[DFT-PBEsol] La2Ru3Fe3Si4 (space group P2/m), -1.5% uniaxial strain along [010], other dimensions held: net spin moment = 0.31 μ_B/atom
[PW91] cobalt chloride CoCl2, two-dimensional (2D) nanosheet, uniaxial Δa/a_0 = +0.75%, with a the shortest lattice vector: net spin moment = 1.00 μ_B/atom
[hybrid DFT (HSE06)] ScNiSb (space group F-43m), on the lattice of LuNiSb: net spin moment = 0.00 μ_B/atom
[DFT (r2SCAN)] Fe (space group Im-3m, no. 229), +1.6% biaxial strain parallel to (001), zero out-of-plane strain: net spin moment = 2.53 μ_B/atom [lab value: unstrained Fe (Im-3m): saturation moment per atom = 2.22 μB (from saturation magnetisation)]
[LAK] Fe2Co3Pt3 intermetallic (space group P4mm, no. 99): net spin moment = 1.65 μ_B/atom
[PBE+U] calcium scandium cobalt oxide Ca3ScCoO6 (space group R-3c, no. 167): net spin moment = 0.00 μ_B/atom
[PBE+U] Ag4FeF7 (space group F-43m): net spin moment = 0.00 μ_B/atom
[DFT-PBE] RuIr intermetallic (space group Pm-3m, no. 221): net spin moment = 0.57 μ_B/atom
[DFT-PBEsol] strontium iron niobium oxide Sr2FeNbO6 (space group P4/mmm, no. 123), constrained to the Ba2FeNbO6 lattice: net spin moment = 0.39 μ_B/atom
[DFT (r2SCAN)] L10 FeNi (space group P4/mmm, no. 123), biaxial ε_∥ = -2%, (001) plane: net spin moment = 1.68 μ_B/atom [lab value: unstrained Fe0.5Ni0.5 (alloy, Fm-3m): saturation moment per atom = 1.69 μB (experimental value quoted from Swartzendruber et al.)]
[SCAN] L10 CoPt: net spin moment = 1.22 μ_B/atom [lab value: net moment = 1.2 μB/atom]
[DFT (LDA)] MnNiSSe (space group Pmc2_1, no. 26), +0.5% [100] uniaxial strain: net spin moment = 0.76 μ_B/atom
[LDA (VWN)] Co3Fe5 (space group Cmm2), at 12 GPa: net spin moment = 1.94 μ_B/atom
[DFT-PBE] barium iron niobium oxide Ba2FeNbO6 (space group Amm2, no. 38), biaxial ε_∥ = +0.8%, (001) plane: net spin moment = 0.43 μ_B/atom
[vdW-DF-cx] titanium chromium nitride TiCrN2 (space group P3m1, no. 156), ε = +1.5% along [0001], all other strain components zero: net spin moment = 0.58 μ_B/atom
[DFT-PBE] HfVS2Se2, sheet (remark: doubtful): net spin moment = 0.18 μ_B/atom
[DFT-PBEsol] CdFeSeTe (space group Pmmm, no. 47), constrained to the CdFeSTe lattice: net spin moment = 0.00 μ_B/atom
[vdW-DF-cx] VSSe (space group P-3m1, no. 164): net spin moment = 0.20 μ_B/atom
[DFT-PBEsol] cobalt nickel silicide CoNiSi2 (space group Pmm2, no. 25), -1.5% [001] uniaxial strain: net spin moment = 0.06 μ_B/atom
[AM05] iron chloride FeCl2, two-dimensional (2D) nanosheet: net spin moment = 1.33 μ_B/atom
[DFT-PBE] CoPt2Fe intermetallic (space group P4/mmm, no. 123): net spin moment = 1.40 μ_B/atom
[revTPSS] zirconium vanadium nitride ZrVN2 (space group P4/mmm, no. 123), +2.25% [110] uniaxial strain: net spin moment = 0.39 μ_B/atom
[DFT-PBEsol] Pd4Ni3 intermetallic (space group R-3m, no. 166), biaxial ε_∥ = +1%, (0001) plane: net spin moment = 0.51 μ_B/atom
[PBE+U] CaNi2O3 (space group Immm): net spin moment = 0.00 μ_B/atom
[r2SCAN+rVV10] TiPt (space group Pm-3m), on the lattice of HfPt: net spin moment = 0.47 μ_B/atom
[DFT (r2SCAN)] CsK2MnF6 (space group I4/mmm): net spin moment = 0.40 μ_B/atom
[LAK] potassium nickel oxide K2NiO2 (space group I4/mmm, no. 139): net spin moment = 0.40 μ_B/atom
[LAK] normal spinel MnGa2O4, +3% [110] uniaxial strain: net spin moment = 0.00 μ_B/atom
[DFT-PBEsol] copper titanium oxide Cu2TiO4 (space group Fd-3m, no. 227), at 10 gigapascals: net spin moment = 0.29 μ_B/atom
[HSEsol] H2PbFe2As2O10 (space group C2/m, no. 12), opposite spins on successive (110) layers: net spin moment = 0.00 μ_B/atom
[rSCAN] Sr2CeWS6 (space group P4/mmm), at 2 GPa (remark: doubtful): net spin moment = 0.00 μ_B/atom
[DFT-PBEsol] lithium palladium iron oxide LiPd2FeO4 (space group C2/m, no. 12), biaxial ε_∥ = +1%, (010) plane: net spin moment = 0.28 μ_B/atom